Computed values

According to HSE06 hybrid DFT, a Ba2GdCl7(010) slab (P21/c, #14) (Cl termination above Ba, from the bulk band edges) has an IP of 7.70 eV.
According to HSE06 hybrid DFT, the (100) surface of α-SrCN2 (Pnma) (ending in N over C, from the bulk band edges) has an IP of 5.52 eV.
At the r2SCAN meta-GGA level, a MgZnPtO4(110) slab (Imma, #74) (a half layer of Zn termination above 2 O, from the bulk band edges) shows an IP of 5.48 eV.
According to HSE06 hybrid DFT, a molybdenum trifluoride(10-14) slab (R-3c, #167) (F termination above MoF, from the bulk band edges) has an IP of 7.25 eV.
At the r2SCAN meta-GGA level, the (101) surface of CsYMo2O8 (P2/c) (ending in O over O and 2 O, from the bulk band edges) shows an IP of 7.81 eV.
According to HSE06 hybrid DFT, a Ca6FeN5(10-12) slab (P63/mcm, #193) (Ca termination above N, Ca, N, Ca and Fe, from the bulk band edges) has an IP of 2.42 eV.
At the r2SCAN+rVV10 level, a copper(II) hexafluoroantimonate(100) slab (P-1, #2) (F termination above F, from the bulk band edges) shows an IP of 9.32 eV.
At the r2SCAN meta-GGA level, the (023) surface of SrGa2S4 (Cccm) (ending in half a plane of Ga2S2 over S, from the bulk band edges) shows an IP of 6.32 eV.
At the r2SCAN meta-GGA level, a wurtz-stannite Cu2HgSiS4(010) slab (2 S termination above 2 Cu, from the bulk band edges) shows an IP of 5.19 eV.
At the HSE06 hybrid DFT level, a Gd5Y3O12(101) slab (I212121, #24) (GdO2 termination above O, from the bulk band edges) shows an IP of 5.83 eV.
According to r2SCAN+rVV10, a BaHfTe3(101) slab (Pnma, #62) (a half layer of Te termination above Ba, from the bulk band edges) has an IP of 4.58 eV.
At the r2SCAN meta-GGA level, a Ba2Mg12Sn7(10-10) slab (P-3, #147) (Mg termination above Sn and Ba, from the bulk band edges) shows an IP of 3.04 eV.
At the HSE06 hybrid DFT level, an ordered chalcopyrite zinc tin phosphide(001) slab (a half layer of P termination above ZnSn, from the bulk band edges) shows an IP of 5.65 eV. As measured, ZnSnP2 (I-42d) has an ionisation energy of 5.2 eV.
According to r2SCAN meta-GGA, a Si2BAs(112) slab (I-42d, #122) (BAs termination above Si, from the bulk band edges) has an IP of 5.13 eV.
At the HSE06 hybrid DFT level, a Sr3LaRhO6(11-20) slab (R-3c, #167) (2 Sr termination above 2 O, from the bulk band edges) shows an IP of 3.69 eV.
According to r2SCAN+rVV10, a scandium(III) telluride(131) slab (C2/m, #12) (Sc2Te3 termination above Sc2Te3, from the bulk band edges) has an IP of 4.86 eV.